Computed values

Crystal & Symmetry & System & Functional & Remark & Result & lab value \\
\hline
NbWSe3Te & Pm & - & PBE+D3(BJ) & - & unit-cell parameter a 5.885 Å; unit-cell parameter b 3.374 Å; c-axis lattice parameter 13.06 Å & - \\
4H-SiC & P63mc & P substituting for Si (site 2 of 2), 1 in 16 & PBEsol & - & unit-cell parameter a 3.078 Å; c-axis lattice parameter 10.03 Å; average distance from the dopant site to its 4 nearest neighbors 1.833 Å; relative variation of the volume per atom -0.552 % & - \\
VTaNbC$_{3}$ & Imm2, #44 & - & PBE & - & unit-cell parameter a 3.105 Å; unit-cell parameter b 4.403 Å; c-axis lattice parameter 9.298 Å; mass density 9.426 g/cm3; average nearest-neighbor distance 2.171 Å; shortest interatomic distance d$_{min}$ 2.155 Å & - \\
Cu3Ni & - & (111) film, about 8 Å thick & PBEsol & - & unit-cell parameter a 5.000 Å; average nearest-neighbor distance 2.469 Å; vertical height h between the lowest and highest atoms 6.113 Å & - \\
ordered Cd$_{0.5}$Hg$_{0.5}$S$_{0.5}$Te$_{0.5}$ & Pmm2, #25 & As-for-Te substitution (As$_{Te}$) (next to 2 Cd and 2 Hg), 1/8 substitution & PBE & - & unit-cell parameter a 4.428 Å; unit-cell parameter b 4.398 Å; c-axis lattice parameter 12.61 Å; average distance from the dopant site to its 4 nearest neighbors 2.615 Å; relative variation of the volume per atom -1.556 % & - \\
cubic cadmium(II) fluoride & - & - & PBE & - & unit-cell parameter a 5.482 Å; mass density 6.066 g/cm3; average nearest-neighbor distance 2.374 Å; average nearest-neighbor distance around Cd (CN = 8) 2.374 Å & a = 5.4 Å (fluorite, 298 K), density = 6.33 g/cm³ (298 K) \\
Cd$_{2}$MnS$_{3}$ & P3m1, #156 & Cl-for-S substitution (Cl$_{S}$) (next to 3 Cd and 1 Mn), 1/12 substitution & PBE & not the ground state & unit-cell parameter a 4.128 Å; c-axis lattice parameter 10.12 Å; average distance from the dopant site to its 4 nearest neighbors 2.735 Å; relative variation of the volume per atom 1.050 % & - \\
TeSe & P2, #3 & - & r2SCAN+D3(BJ) & - & unit-cell parameter a 5.482 Å; unit-cell parameter b 4.370 Å; c-axis lattice parameter 7.757 Å & - \\
rocksalt cesium iodide & - & - & r²SCAN & - & unit-cell parameter a 7.798 Å; mass density 3.639 g/cm3; average nearest-neighbor distance 3.899 Å; shortest interatomic distance d$_{min}$ 3.899 Å & a = 7.66 Å (β, rock-salt); CsI (CsCl type, Pm-3m): density = 4.51 g/cm³ \\
NbSi$_{5}$C$_{3}$Ge$_{3}$ & P3m1, #156 & N-for-C substitution (N$_{C}$) (site 3 of 3), N doping level: 16.7% & PBE & - & unit-cell parameter a 3.514 Å; c-axis lattice parameter 18.10 Å; average distance from the dopant site to its 4 nearest neighbors 2.007 Å; relative variation of the volume per atom 0.963 % & - \\
lanthanum chromium oxide & R-3c, #167 & - & PBEsol & - & unit-cell parameter a 5.478 Å; c-axis lattice parameter 13.12 Å & a = 5.53, c = 13.354 Å (diffraction) \\
AlF3 & Pm-3m & - & PBEsol & - & unit-cell parameter a 3.608 Å & - \\
Cu2ZnSnS4 & I-4 & - & PBEsol & - & unit-cell parameter a 5.382 Å; c-axis lattice parameter 10.77 Å; mass density 4.678 g/cm3; average nearest-neighbor distance 2.306 Å; average nearest-neighbor distance around S (CN = 4) 2.333 Å & a = 5.427, c = 10.84 Å (kesterite), density = 4.547 g/cm³ (kesterite, powder, X-ray density, X-ray diffraction) \\
ordered Ge$_{0.25}$Si$_{0.75}$ & P-4m2, #115 & Ga-for-Ge substitution (Ga$_{Ge}$), 1/8 substitution & PBEsol & - & unit-cell parameter a 3.887 Å; c-axis lattice parameter 5.505 Å; relative variation of the volume per atom 0.139 % & - \\
ordered Ge$_{0.1}$Si$_{0.9}$ & R3m, #160 & - & PBEsol & - & unit-cell parameter a 3.859 Å; c-axis lattice parameter 47.22 Å & - \\
manganese diboride & P6/mmm, #191 & Cr-for-Mn substitution (Cr$_{Mn}$), 1/8 substitution & PBEsol & - & unit-cell parameter a 2.990 Å; c-axis lattice parameter 2.885 Å; average distance from the dopant site to its 12 nearest neighbors 2.248 Å; relative variation of the volume per atom 0.173 % & - \\